DFT results

crystal, space group, case, experiment, theory, remark, computed bandgap [eV]
cubic AlB3N4, P-43m, at 16 GPa, -, GFN1-xTB (tight binding), -, 5.9
ilmenite-type magnesium metagermanate, -, +1% uniaxial strain along [0001], "unstrained MgGeO3 (Pbca): optical gap = 5.68 eV (polycrystal, 295 K, diffuse reflectance)", DFT-HSE06, -, 5.9
orthorhombic Rb3CsH4Po4, Imm2, -, -, HISS, doubtful, 0.7
tetragonal HgLiCsS2, I-4m2, -, -, DFT-HSE06, -, 2.3
monoclinic CaAu2SiSe2Te2, C2, -, -, HISS+SOC, doubtful: the cell's symmetry or starting geometry may have kept it from a lower structure, 1.0
rhombohedral PtNaRbH2, R3m, -, -, DFT-HSE06, -, 2.6
tetragonal CdMgGe2P4, I-4, -, -, DFT-HSE06, -, 2.2
monoclinic BiAlO3, C2/m, -, -, DFT-PBEsol, -, 2.4